First-principles data

MS2 gives Ba2FeTaO6 (space group P4/mmm) (remark: not the ground state) a density of states within about 0.4 eV of the Fermi level of 0.155 states/eV per atom, a spin polarisation near the Fermi level of -59.74 % and a largest spin moment on one atom of 3.825 μB.
r²SCAN predicts that tetragonal CHf2N (space group No. 123) has a density of states within about 0.4 eV of the Fermi level of 0.201 states/eV per atom.
PBE gives Cd on the Al site (site 1 of 2) in rhombohedral Al2In2N5Sc (space group No. 160) (Cd doping level: 25%) (remark: doubtful: the moment doesn't fit the electron count, so bands are partly filled on this k-mesh) a net spin moment of the cell of 0.662 μB and a largest spin moment on one atom of 0.444 μB.
PBEsol gives a neutral N vacancy (site 1 of 2) in Ta6CN2 (space group P312) (27-atom cell) a density of states within about 0.4 eV of the Fermi level of 0.445 states/eV per atom.
r²SCAN gives a neutral N vacancy (site 7 of 8) in ScB7N8 (space group Cm) (48-atom cell, from the pure elements) (remark: doubtful: it includes the strain energy of another functional's geometry) a formation energy of 8.44 eV.
PBEsol gives a neutral Ga vacancy (site 2 of 2) in GaAlP2 (space group P1) (32-atom cell) a mean outward shift of the defect site's first shell of neighbours of -0.167 Å and a largest shift of a host atom of 0.209 Å.
HSE06 gives orthorhombic InN3ScY(010) surface (space group No. 44) (9.5 Å thin film) a computed band gap of 2.35 eV.
MACE-MPA-0 (machine-learned potential) predicts that orthorhombic Hf3O8Ti(001) surface (space group No. 71) (10.0 Å thin film) has a surface energy of 0.87 J/m2.
PET-MAD-S 1.6 (machine-learned potential) predicts that cubic HfIr3 (space group No. 221) has a formation energy of -0.85 eV/atom.
In the lab, CCoO3 (R-3c) shows a = 4.68 Å (cobaltocalcite). PBE gives spherocobaltite (CCoO3) a lattice constant a of 4.688 Å and a lattice constant c of 15.02 Å.
PBEsol gives orthorhombic HfSi4Ti (space group No. 38) a formation energy of -0.66 eV/atom.
optB88-vdW predicts that hexagonal MoSe4Ta (space group No. 187) has a density of states within about 0.4 eV of the Fermi level of 0.366 states/eV per atom.
PET-OMat-S (machine-learned potential) predicts that C substituting for N (next to 2 Hf and 4 Zr) in HfZrN2 (space group P4/mmm) (1 in 16) has a substitution energy of 1.40 eV.
r²SCAN gives rhombohedral Si5Sn3 (space group No. 146) a volume of 22.8 Å³/atom.
LDA gives a 2D sheet of monoclinic HfS2Se2Ti (space group No. 8) (1 monolayer) a work function of 5.74 eV.
LDA gives In on the Ga site (next to 4 As) in monoclinic Al2As2Ga3P3 (space group No. 8) (1 of 9 replaced) a substitution energy of 0.52 eV.
PBEsol predicts that Zn2Al3 (space group P-1) has a computed band gap of 0.00 eV.
Experiment gives O2Sn (P42/mnm) an electron affinity of 4.9 eV. PBE predicts that a (100) slab of cassiterite (O2Sn) (7.2 Å thin film) has an electron affinity of 6.38 eV.
MACE-MPA-0 (machine-learned potential) predicts that orthorhombic B4CoFe3Y2 (space group No. 21) has a transverse speed of sound in a polycrystal of 3.846 km/s and an elastic Debye temperature of 550.5 K.
PET-OMat-S (machine-learned potential) predicts that Na4MnNiCl8 (space group P2/m) has a bulk modulus of 27 GPa.
PBE gives the (11-20) surface of HfWC (space group P3m1) (7.7 Å film) (remark: doubtful: it includes the strain energy of another functional's geometry) a surface energy of 2.94 J/m2.
In experiments on Te (P3121), the work function is 4.95 eV. SCAN predicts that trigonal Te(0001) surface (space group No. 152) (10.0 Å thin film) has a work function of 4.53 eV.
HSE06 gives cubic AlP(110) surface (5.8 Å thin film) an electron affinity of 4.98 eV.
When O2Zr (monoclinic, P21/c) is measured, the mean surface energy is 2.9 J/m² (surface enthalpy, hydrated surface, averaged over facets, calorimetry on nanoparticles). PET-OMAD-S (machine-learned potential) gives polar orthorhombic O2Zr(100) surface (10.6 Å thin film) (remark: doubtful) a surface energy of 1.35 J/m2.
PBE+D3(BJ) gives a neutral Al vacancy (site 2 of 7) in Al7As4Sb3 (space group R3m) (42-atom cell) (remark: doubtful) a net spin moment of the cell of 0.002 μB and a largest spin moment on one atom of 0.000 μB.
In the lab, SeZn (F-43m) shows a formation enthalpy of -163.18 kJ/mol. revPBE+D3(BJ) gives SeZn (remark: doubtful: it includes the strain energy of another functional's geometry) a formation energy of -0.62 eV/atom.
PET-OMat-S (machine-learned potential) gives a neutral Sn vacancy in Sc2Ni2Sn (space group P4/mbm) (30-atom cell, from the pure elements) a formation energy of 2.70 eV.
PET-OMAD-S (machine-learned potential) predicts that trigonal B2NP(11-20) surface (space group No. 156) (5.8 Å thin film) has a surface energy of -0.07 J/m2.
WC predicts that orthorhombic Al9Nb2Ta(001) surface (space group No. 71) (17.2 Å thin film) has a work function of 4.11 eV.
PBE gives the (10-11) surface of PdIr (space group R-3m) (9.4 Å film) a work function of 5.11 eV.
When Au (Fm-3m) is measured, the mean surface energy is 1.4 J/m² (solid-vapor). PBE+rVV10L gives the (110) surface of Au (space group Im-3m) (11.5 Å film) (remark: doubtful: it includes the strain energy of another functional's geometry) a surface energy of 1.07 J/m2.
PET-OMAD-S (machine-learned potential) gives the (10-10) surface of TiSiC2 (space group P63mc) (14.0 Å film) a surface energy of 1.98 J/m2.